Simulation summary

Within PBE+D3(BJ), Al2AsSb (space group R3m) (+1.5% biaxial strain in the (0001) plane) is found to have a volume of 26.6 Å³/atom.
Ta₄AlGeC₂ (space group #187) was studied in DFT-LDA, where its volume equals 13.8 Å³/atom.
Within PET-OMAD-S (machine-learned potential), Hf₂WMo₃N₆ (space group #156) is found to have a volume of 10.4 Å³/atom.
Within PET-OMat-S (machine-learned potential), HfZrNbN₃ (space group #164) (P-3m1 site ordering, fraction of unlike pairs = 0%) is found to have a volume of 11.6 Å³/atom.
Ga₃NPAs (space group #156) was studied in GGA-PBEsol, where its volume equals 17.9 Å³/atom.
CaGa₂ (space group #227) was studied in AM05, where its volume equals 20.1 Å³/atom.
Within WC, HfZrSi₂ (space group #11) is found to have a volume of 17.1 Å³/atom.
Within GGA-PBEsol, VMoGe₄ (space group #26) is found to have a volume of 15.2 Å³/atom.
In experiments on unstrained TiO2 (P42/mnm), the volume is 10.41 Å³/atom (diffraction). Within GFN1-xTB (tight binding), TiO2 (space group P6422) (-2% biaxial strain in the (0001) plane) is found to have a volume of 16.7 Å³/atom.
Na₂GeWSe₆ (space group #146) was studied in PET-OMat-S (machine-learned potential), where its volume equals 26.8 Å³/atom.
Experiment gives unstrained SnSb2Te4 (R-3m) a volume of 31.94 Å³/atom (diffraction). Within GGA-PBEsol, SnSb₂Te₄ (space group #119) (-3% strain applied along the [001] axis) is found to have a volume of 31.7 Å³/atom.
Within GGA-PBEsol, NbTi₃Si₃Ge (space group #6) (-1% strain applied along the [100] axis) is found to have a volume of 14.8 Å³/atom.